DFT results

According to PBEsol, Sn2GeSeTe2 [P3m1, #156] has a unit cell dimension a of 4.262 Å, a unit cell dimension c of 10.57 Å, a volumetric mass density of 6.436 g cm⁻³, a mean nearest-neighbor separation of 2.928 Å and a minimum atomic pair distance r_min of 2.877 Å.

At the LDA level, selenium incorporated on the sulfur sublattice (SeS) (next to 1 Cu) in SrCuOS [Pm, #6] (1 in 8) shows a unit cell dimension a of 6.447 Å, a lattice constant b of 3.341 Å, a unit cell dimension c of 6.416 Å, an average distance from the impurity site to its closest neighbour of 2.246 Å and a volumetric strain based on volume per atom of 0.654 %.

At the PBEsol level, Ti2TaWN2 [P4mm, #99] shows a unit cell dimension a of 3.052 Å and a unit cell dimension c of 7.752 Å.

According to PBEsol, sulfur incorporated on the selenium sublattice (SSe) (site 1 of 5) in ordered CdSe0.625Te0.375 [Cm, #8] (1 in 10) has a unit cell dimension a of 29.72 Å, a lattice constant b of 4.400 Å, a unit cell dimension c of 7.615 Å, a doped-site bond distance d_avg, averaged over the 4 nearest neighbours of 2.568 Å and a volumetric strain based on volume per atom of -0.775 %.

According to PBEsol, CoNi3Al4 [P4/mmm, #123] has a unit cell dimension a of 2.840 Å and a unit cell dimension c of 11.52 Å.

At the PBEsol level, In substituting for Si in Hf3Si3N8 [R3] (1 in 6) shows a unit cell dimension a of 9.788 Å, a unit cell dimension c of 6.277 Å, a doped-site bond distance d_avg, averaged over the 4 nearest neighbours of 2.203 Å and a volumetric strain based on volume per atom of 1.749 %.

At the PBEsol level, In6As3SbP2 [P31m, #157] shows a unit cell dimension a of 7.436 Å, a unit cell dimension c of 7.054 Å, a volumetric mass density of 5.395 g cm⁻³, a mean nearest-neighbor separation of 2.602 Å and a minimum atomic pair distance r_min of 2.550 Å.

At the PBEsol level, sulfur incorporated on the phosphorus sublattice (SP) in o-ZrRuP (1 in 8) shows a unit cell dimension a of 6.408 Å, a lattice constant b of 3.839 Å, a unit cell dimension c of 7.279 Å, a doped-site bond distance d_avg, averaged over the 9 nearest neighbours of 2.591 Å and a volumetric strain based on volume per atom of -0.306 %.

At the PBE+D3(BJ) level, NaGeI3 [P21/m, #11] shows a unit cell dimension a of 6.117 Å, a lattice constant b of 8.272 Å, a unit cell dimension c of 7.720 Å, a volumetric mass density of 4.400 g cm⁻³, a mean nearest-neighbor separation of 2.868 Å and a conventional unit-cell parameter β of 113.0 °.

At the PBEsol level, ordered Hg0.5Zn0.5Te [P-4m2, #115] shows a unit cell dimension a of 4.441 Å and a unit cell dimension c of 6.307 Å.

At the PBEsol level, cubic SrSi2 shows a unit cell dimension a of 6.489 Å. When it is measured, a = 6.534 Å (polycrystal, powder X-ray diffraction).

According to PBEsol, Li2TaPO6 [R3] has a unit cell dimension a of 4.914 Å and a unit cell dimension c of 12.72 Å.

At the PBEsol level, P substituting for O (site 3 of 8) in Y2TaNbO8 [P1] (1 in 16) shows a unit cell dimension a of 5.232 Å, a lattice constant b of 5.318 Å, a unit cell dimension c of 5.470 Å, a doped-site bond distance d_avg, averaged over the 5 nearest neighbours of 2.411 Å and a volumetric strain based on volume per atom of 6.717 %.

At the PBEsol level, ordered In0.2Ga0.4Al0.4As [R3m, #160] shows a unit cell dimension a of 4.067 Å and a unit cell dimension c of 49.93 Å.

According to PBEsol, bismuth incorporated on the titanium sublattice (BiTi) in TiMoN2 [P-6m2, #187] (1 in 9) has a unit cell dimension a of 2.884 Å, a unit cell dimension c of 5.490 Å, a doped-site bond distance d_avg, averaged over the 6 nearest neighbours of 2.365 Å and a volumetric strain based on volume per atom of 3.764 %.

According to PBE, magnesium incorporated on the gallium sublattice (MgGa) (site 1 of 2) in InGa2N3 [P63mc, #186] (1 in 12) has a unit cell dimension a of 3.339 Å, a unit cell dimension c of 16.46 Å, a doped-site bond distance d_avg, averaged over the 4 nearest neighbours of 2.112 Å and a volumetric strain based on volume per atom of 0.491 %.